Simulation summary

DFT-PBE gives the (110) surface of CoNi2Cu in P4mm (3.5 Å film) a magnetic moment of 0.81 μ_B/atom. HSE06@PBE predicts that the (11-20) CdZnSeTe surface in #160 (film thickness 4.3 Å) has a computed electronic band gap of 2.87 eV. SCAN predicts that the (010) Ga3P2As surface in #44 (film thickness 11.8 Å) has an ionization potential of 5.38 eV. DFT-PBE gives the (0001) surface of Ir2ZnSi2 in P-3m1 (16.5 Å film) a mean nearest-neighbour (NN) spacing of 2.428 Å, a vertical distance between the film's topmost and bottommost nuclei of 14.44 Å and a minimum interatomic distance of 2.384 Å. WC predicts that Li2AgNbS4 in #111 (remark: doubtful) has a hole effective mass (harmonic mean over directions) of 1.472 m_0. DFT-PBE gives L21 MgNi2Sn a volume of 14.7 A^3/atom. When MgNi2Sn (Fm-3m) is measured, the volume is 14.17 Å³/atom (diffraction). PET-OMAD-S (machine-learned potential) gives Zn substituting for B (site 1 of 4) in GaB2As3 in P3m1 (1 in 16) a substitution energy E_sub of 0.07 eV. DFT-PBE gives PdCo2 in #194 a formation energy per atom of 0.20 eV per atom. HSE06@PBE predicts that a free-standing 2D crystal of rhombohedral Bi2Se3 (1 layer thick) has a computed electronic band gap of 1.43 eV. In the lab, Bi2Se3 (tetradymite-type layered, R-3m) shows an optical gap of 0.63 eV (few layers, film, 3 layers, optical absorption). DFT-PBEsol predicts that a neutral gallium-on-antimony antisite defect in GaSb (calculated in a cell of 32 atoms) has an average displacement of first-nearest-neighbor atoms away from the defect site of -0.177 Å and a largest atomic shift in the host crystal of 0.177 Å. DFT-PBE gives silver substituting for platinum (next to 2 Co, 2 Pt and 6 Si) in CoPt2NiSi4 in #6 (with 25% silver and +0.5% equibiaxial strain parallel to (001) in the ordered crystal's frame) a near-Fermi-level density of states (DOS, window half-width ≈ 0.4 eV) of 0.305 states/eV per atom. DFT (LDA) gives a neutral vacancy on the zinc sublattice (next to 3 S and 1 Se) in ordered ZnS0.5Se0.5 in #160 (calculated in a cell of 28 atoms) (remark: doubtful) a total spin magnetic moment of the cell of 0.000 μB. RPBE predicts that the (010) NiP surface in #61 (film thickness 10.3 Å) (remark: doubtful: it includes the strain energy of another functional's geometry) has a surface energy γ of 0.67 J/m². DFT-PBEsol predicts that nitrogen substituting for carbon (site 5 of 6) in GeSi5C6 in #156 (1 in every 24 substituted) has a substitution energy E_sub of -0.43 eV. PET-OMat-S+D3(BJ) (machine-learned potential) gives neutral copper at an interstitial site in tetragonal scheelite KO4I (24-site supercell, all Δμ = 0 relative to the elemental phases) a ΔEf of -0.23 eV. DFT-PBEsol predicts that the (111) surface of NiSi2 in Fm-3m (9.3 Å film) has a surface energy γ of 1.22 J/m².